DFT results

zinc bromide (I4₁/acd) by HSEsol -> V/N 32 A^3/atom; vs measured: volume 29.42 Å³/atom (diffraction)